zircon LuVO4 by GGA-PBEsol → V/N 13 A^3/atom [experimental value: volume 12.80 Å³/atom (298 K, diffraction)]
rhombohedral Mg2YN (R-3m) by optB86b-vdW → V/N 19 A^3/atom
orthorhombic YSc2InN4 (Pmmm) by r²SCAN → V/N 13 A^3/atom
monoclinic CoNi3 (C2/m) by MACE-MPA-0 (machine-learned potential) → V/N 11 A^3/atom
rhombohedral Pd3In (R-3m) by HSE → V/N 16 A^3/atom
Ti2TaPd (P4/mmm) by GGA-PBEsol → V/N 16 A^3/atom
monoclinic Sr2BrClI2 (Cm) by rVV10 → V/N 40 A^3/atom
trigonal MgCd3S3Se (P3m1) by GGA-PBEsol → V/N 25 A^3/atom
cubic ZrCu2Ga (Fm-3m), uniaxially strained by -1.5% along [111] by SCAN+rVV10 → V/N 14 A^3/atom
IBrCl2 (P-1), at 8 GPa by HSE06+D3 → V/N 24 A^3/atom
Cd3ZnSe4 (R3m) by GGA-PBEsol → V/N 27 A^3/atom
monoclinic PTaO4 (Cm) by SevenNet-l3i5 (machine-learned potential) → V/N 14 A^3/atom
BaScCuSe3 (Cmcm) by GGA-PBEsol → V/N 23 A^3/atom
hexagonal TiAs (P-6m2) by HISS → V/N 17 A^3/atom
RbInO2 (R-3m) by r2SCAN+rVV10 → V/N 15 A^3/atom
Pd2CuIn (I4/mmm) by optB88-vdW → V/N 16 A^3/atom
tetragonal NaZn2GaO4 (I-42m), biaxially strained by +2% in the (110) plane by PBEsol+U → V/N 12 A^3/atom
Sr4TeSe3 (Pmmm) by r²SCAN → V/N 33 A^3/atom
SiSn (Fmmm), -0.8% biaxial strain in the (010) plane by r²SCAN → V/N 28 A^3/atom
B1 MgSe, uniaxially strained by +2.4% along [001] by GGA-PBEsol → V/N 20 A^3/atom
epsilon-Co3N, biaxially strained by -0.75% in the (11-20) plane by PET-OMat-S (machine-learned potential) → V/N 10 A^3/atom
monoclinic CsKCd2OSe2 (Cm) by MACE-MPA-0 (machine-learned potential) → V/N 29 A^3/atom
hexagonal La2Pd2SnAs (P-6m2), pressure: 2 GPa by HSE → V/N 24 A^3/atom
InGa2Al3As6 (P3m1) by HISS → V/N 23 A^3/atom